DFT results

InSc3Se3S3 (space group #146), SL with (m, n) = (1, 1)
functional: DFT (r2SCAN)
V/N: 23.1 Å³/atom

AuF2 (space group Immm)
functional: rev-vdW-DF2
V/N: 16.3 Å³/atom

Ni3Sb (space group #194)
functional: DFT-PBEsol
V/N: 12.4 Å³/atom
measured: Ni3Sb (Pmmn): volume 13.02 Å³/atom (diffraction)

Zr8Rh2CuAg (space group Pmma), 2 + 2 superlattice
functional: DFT-PBEsol
V/N: 19.1 Å³/atom

HgCdSeS (space group #160), SL with (m, n) = (1, 1)
functional: HSE12s+SOC
V/N: 21.9 Å³/atom

ZrHf2N (space group #65)
functional: PET-OMAD-S (machine-learned potential)
V/N: 17.2 Å³/atom

AuHfGeSi (space group #129)
functional: DFT-PBEsol
V/N: 16.9 Å³/atom

Hg5ZnSeSTe4 (space group P3m1), 1 + 1 superlattice
functional: vdW-DF3-opt2
V/N: 32.0 Å³/atom

Zn3GaTi2 (space group #166)
functional: DFT (r2SCAN)
V/N: 14.9 Å³/atom

UAs2O6 (space group #12)
functional: rVV10
V/N: 14.2 Å³/atom

wurtzite ZnS (space group #186)
functional: hybrid DFT (HSE06)
V/N: 20.0 Å³/atom
measured: volume 19.81 Å³/atom (diffraction)

TiHfN (space group #10)
functional: DFT (r2SCAN)
V/N: 13.9 Å³/atom